First-principles data

When BaFeSi4O10 (P4/ncc) is calculated with HSEsol, the formation energy is -2.89 eV/atom.
We ran rVV10 on demicheleite-(I) (BiSI) (Pnma) and found that its volume is 31.9 Å³/atom. Experiment gives it a volume of 29.62 Å³/atom (diffraction).
We ran rVV10 on RhSi (P21/c) and found that its formation energy is -0.66 eV/atom. Experiment gives RhSi (P213) a formation enthalpy of -122.17 kJ/mol.
When alpha-silver gallium oxide (R-3m, rhombohedral) is calculated with PBE, the volume is 12.5 Å³/atom. When AgGaO2 (Pna21) is measured, the volume is 13.59 Å³/atom (293 K, diffraction).
When vanadium aluminum carbide MAX phase (P6_3/mmc, hexagonal) is calculated with PBEsol, the volume is 11.7 Å³/atom.
We ran BEEF-vdW on Sn3ZnCs2Se8 (P2_12_12_1, orthorhombic) and found that its calculated band gap is 1.28 eV. As measured, Sn3ZnCs2Se8 (P212121) has a band gap of 2.12 eV (orthorhombic).
We ran vdW-DF-cx on α-CoI2 (P-3m1) and found that its volume is 26.0 Å³/atom.
We ran r2SCAN, corrected for spin-orbit coupling on CuHg(SeO3)2 (P21/c) and found that its calculated band gap is 1.71 eV.
When Cr2O3 (R-3c) is calculated with SCAN, the bulk modulus is 239 GPa. In the lab, it shows a bulk modulus of 234 GPa (eskolaite, single crystal, 298 K, adiabatic).
When rhombohedral antimony telluride (R-3m, rhombohedral) is calculated with vdW-DF-cx, the longitudinal speed of sound is 3.30 km/s, the transverse speed of sound is 1.93 km/s and the Debye temperature is 192 K. Experimentally, Sb2Te3 (R-3m) has a longitudinal speed of sound of 2900 m/s (bulk reference value), a transverse speed of sound of 1.75 km/s (polycrystal, 300 K, resonant ultrasound) and a Debye temperature of 160 K.
When Heusler Ni2TiGa (Fm-3m) is calculated with r²SCAN, the formation energy is -0.55 eV/atom. In experiments on it, the formation enthalpy is -170 kJ/mol (give or take 0.023, by high-temperature direct reaction calorimetry).
We ran HLE17 on SnNb2O6 (C2/c) (on the r2SCAN structure) and found that its calculated band gap is 1.81 eV. Measurements on it find an optical gap of 2.3 eV (powder, diffuse reflectance).